Computed values

[r2SCAN+U] Mg35Mn4GeO40 (Cm): heat of formation = -2.86 eV per atom
[r²SCAN] MgHf3B8 (P6/mmm), (10-11) surface: specific surface energy = 3.09 J m⁻²
[r2SCAN+rVV10] 3R-silver gallate: V/N = 11.8 Å^3/atom; vs measured: AgGaO2 (Pna21): volume 13.59 Å³/atom (293 K, diffraction)
[r²SCAN] NaLi2Sc5Co4 (P4/mmm): B0 = 40 GPa
[r²SCAN] YbTi8O6 (C2/m), (103) surface: electron work function = 3.49 eV
[r²SCAN] Ir2Cu3 (R-3m): G = 109 GPa, Young's modulus E = 282 GPa
[r²SCAN] LaN2 (C2/c): V/N = 14.7 Å^3/atom
[r²SCAN] Zr15WO9N16 (R3): heat of formation = -2.30 eV per atom
[r²SCAN] TiO2 (Pmmm): V/N = 11.1 Å^3/atom; vs measured: TiO2 (P42/mnm): volume 10.40 Å³/atom (diffraction)
[an estimate of Ce³⁺'s light (r2SCAN+U ΔSCF and a learned potential's force constants, scaled to measurement)] LiYGaPN4 (I-4): estimated Ce³⁺ 5d–4f photoluminescence (PL) energy = 2.68 eV
[r²SCAN] Zr3Be5Si (P-6m2): net spin moment = 0.00 Bohr magnetons per atom
[the study of a defect (r2SCAN, along one configuration coordinate)] red zinc diphosphide, Si dopant on a P site (SiP): room-temperature linewidth of the acceptor emission band = 0.23 eV, total Huang-Rhys (HR) factor of the defect centre = 4.6
[r²SCAN] Pt3AuS4 (Cmmm): net spin moment = 0.00 Bohr magnetons per atom
[r²SCAN] Sr16UTa6TcO24N8 (P1): V/N = 14.9 Å^3/atom
[a learned potential, in random cells that it relaxed and DFT didn't] LiMgScTeO6 (P1), pair: Mg Sc: ordering energy ΔE_ord from a machine-learned interatomic potential, in cells optimised with that potential and not with DFT = 11 meV per atom
[r²SCAN] MgGa2SnN4 (I-4): calculated VBM–CBM gap = 1.62 eV